How well do first-principles methods describe Cs2NaTlF6 (Fm-3m)?

Lattice constant a
- calculated, r2SCAN meta-GGA: 8.992 Å
- experiment: 8.995 Å (quoted from Schneider and Hoppe's 1970 synthesis paper)